Simulation summary

tetragonal TiAgIr$_{2}$ (space group P4/mmm) by r²SCAN -> enthalpy of formation -0.3 eV per atom
trigonal InYNAs (space group P3m1) by r²SCAN -> orientationally averaged effective hole mass (harmonic average) 0.235 m_e
tetragonal SrWSe$_{4}$ (space group I4$_{1}$/a) by r2SCAN+rVV10 -> orientationally averaged effective hole mass (harmonic average) 0.985 m_e
perovskite KMgF3 (space group Pm-3m) by GGA-PBE -> V/N 13 Å³ per atom [measured: volume = 12.70 Å³/atom (diffraction)]
tetragonal NaAlSi (space group P4/nmm) by r²SCAN -> c-axis resistivity–mean free path product 716.3 10⁻¹⁶ Ω m²
sphalerite-type cadmium(II) selenide by PET-OMAD-S (machine-learned potential) -> speed of sound (longitudinal, polycrystalline) 3.534 km s⁻¹, aggregate shear-wave velocity V$_{S}$ 1.605 km s⁻¹, elastic-constant Debye temperature T$_{D}$ 177.1 K [measured: CdSe (P63mc): longitudinal speed of sound = 3.86 km/s (300 K), transverse speed of sound = 1.54 km/s (300 K), Debye temperature = 181 K]
AlB2-type titanium diboride, +2.4% uniaxial strain along [1-100], other dimensions held by GGA-PBEsol -> minimum optical phonon frequency ω$_{min}$ at the Γ point (imaginary modes negative) 497.8 1/cm, electron-phonon coupling parameter 0.109, electronic mean free path ℓ at 300 K 40.59 nm
trigonal MgZnO$_{2}$ (space group P3m1), -2% biaxial strain in the (0001) plane by GGA-PBEsol -> a 3.200 angstrom, lattice constant c 5.236 angstrom, mass per unit volume 4.352 g/cm3, average nearest-neighbour interatomic distance 1.957 angstrom, shortest Zn–X distance (X in the first shell) 1.967 angstrom, maximum first-shell bond length around zinc 1.969 angstrom
cubic In$_{4}$SbN$_{3}$ (space group P$\bar{4}$3m) by PET-OMAD-S (machine-learned potential) -> bulk elastic modulus 93 GPa
trigonal TaTi$_{2}$C$_{3}$ (space group P$\bar{3}$m1) by WC -> density of states within about 0.2 eV of the Fermi energy 0.258 states/eV per atom
NaCl-type strontium monoselenide, +3% biaxial strain in the (001) plane by r²SCAN -> calculated smallest direct gap 3.321 eV [measured: unstrained SrSe (NaCl structure, Fm-3m): smallest direct gap = 4.47 eV (2 K, at X)]
LiScS2 (space group R-3m), at 2 GPa by optB88-vdW -> V/N 17 Å³ per atom
cubic LuNi$_{2}$Sn (space group Fm$\bar{3}$m), on the lattice of LiNi2Sn by vdW-DF-cx -> density of states within about 0.2 eV of the Fermi energy 0.586 states/eV per atom, average v$_{F}$ 3.838 10⁵ m/s, largest local magnetic moment (spin contribution) 0.000 μB
tetragonal TiRu$_{2}$Al (space group P4/mmm) by GGA-PBEsol -> a 4.237 angstrom, lattice constant c 3.037 angstrom, mass per unit volume 8.438 g/cm3, average nearest-neighbour interatomic distance 2.606 angstrom
rhombohedral RbLuTe$_{2}$ (space group R$\bar{3}$m) by r²SCAN -> orientationally averaged effective hole mass (harmonic average) 0.323 m_e
tetragonal ruthenia (space group P4$_{2}$/mnm) by r²SCAN -> V/N 10 Å³ per atom [measured: volume = 10.46 Å³/atom (diffraction)]
AlB2-type ZrB2 (space group P6/mmm), -2.4% biaxial strain in the (11-20) plane, other dimensions held by GGA-PBEsol -> resistivity ρ at 300 K 4 uOhm cm [measured: unstrained ZrB2 (AlB2-type hexagonal, P6/mmm): resistivity = 10 μΩ cm (ceramic, 300 K, four-probe ac resistivity)]
trigonal VMoCSi (space group P3m1) by r²SCAN -> ab-plane electron-phonon resistivity at 300 K 67.88 uOhm cm, c-axis ρ$_{e}$-ph at 300 K 78.31 uOhm cm, electron-phonon coupling parameter 0.823, electronic mean free path ℓ at 300 K 1.759 nm
cubic MgAg$_{2}$Al (space group Fm$\bar{3}$m) by PET-OMAD-S (machine-learned potential) (remark: without LO-TO splitting) -> highest-frequency Γ mode without LO–TO splitting 247 1/cm
monoclinic ZnCd$_{3}$Se$_{4}$ (space group Cm) by Stillinger-Weber (force field) -> bulk elastic modulus 57 GPa
tetragonal Al$_{2}$PAs (space group P$\bar{4}$m2), +1% biaxial strain in the (001) plane by HSE06@PBE -> calculated smallest direct gap 2.055 eV
hexagonal elemental thallium (space group P6$_{3}$/mmc) by optB88-vdW -> V/N 32 Å³ per atom [measured: volume = 28.04 Å³/atom (5 K, diffraction)]
monoclinic TaNbMo$_{2}$ (space group P2/m) by GGA-PBE -> density of states within about 0.2 eV of the Fermi energy 0.690 states/eV per atom, average v$_{F}$ 5.929 10⁵ m/s
ZrIr3 (space group Pm-3m), on the lattice of TaIr3 by SCAN -> density of states within about 0.2 eV of the Fermi energy 0.576 states/eV per atom, average v$_{F}$ 5.846 10⁵ m/s